First-principles data

orthorhombic ZnCu2SiS2Se2 [Fmm2] (at p = 12 GPa) was studied in HSE06, where its volume equals 18 Å³/atom.
Within r2SCAN, trigonal Ta2SrO6 [P-31m] ((10-10)-plane biaxial strain: -1.2%) is found to have a volume of 14 Å³/atom. Experimentally, unstrained Ta2SrO6 (Pnma) has a volume of 13.12 Å³/atom (diffraction).
Within r2SCAN, LaNi [P63/mmc] is found to have a volume of 23 Å³/atom.
Within r2SCAN+rVV10, tetragonal AlNa2H5 [P4/mmm] ((110)-plane biaxial strain: +1.2%) is found to have a volume of 12 Å³/atom.
Within HSE06, Pt2CuAl [Pmmm] is found to have a volume of 14 Å³/atom.
Sr2GaSiAs [P21/m] was studied in SOGGA11, where its volume equals 31 Å³/atom.
orthorhombic ZrLi2Cs2Se4 [C222] was studied in GAM, where its volume equals 35 Å³/atom.
monoclinic MoVGe3As [Cm] was studied in PBEsol, where its volume equals 15 Å³/atom.